Calculated properties

crystal  space group  method  remark  result  experiment
TiVC2  R-3m  GGA-PBE  -  bulk modulus B0 279 GPa  -
Hf6IrAs2  P-62m  r2SCAN meta-GGA  -  volume per atom 19.3 A^3/atom  -
Tl2CdSnSe4  I-42m, tetragonal  r2SCAN+rVV10  -  calculated minimum vertical gap between the valence and conduction bands 0.92 eV  band gap = 1.39 eV (optical)
GdWO4Cl  C2/m, monoclinic  r2SCAN meta-GGA  the magnetic order is undecided  total magnetic moment per atom 0.00 μB/atom  -
HgMnF6  R-3, rhombohedral  GGA-PBE  -  density ρ 5.23 g/cm3; signed distance to the hull of all other phases (positive above) -71 meV/atom; cohesive energy per atom 3.39 eV/atom  -
MgGaAlO4  Imma, orthorhombic  r2SCAN meta-GGA  -  density ρ 4.55 g/cm3; signed distance to the hull of all other phases (positive above) 18 meV/atom; cohesive energy per atom 5.61 eV/atom  -
Cs2PtO3  Immm  r2SCAN meta-GGA  -  volume per atom 22.0 A^3/atom  -
rhombohedral SnTe  -  HSE06 hybrid DFT  -  calculated minimum vertical gap between the valence and conduction bands 0.49 eV  SnTe (NaCl type, Fm-3m): band gap = 0.18 eV (300 K)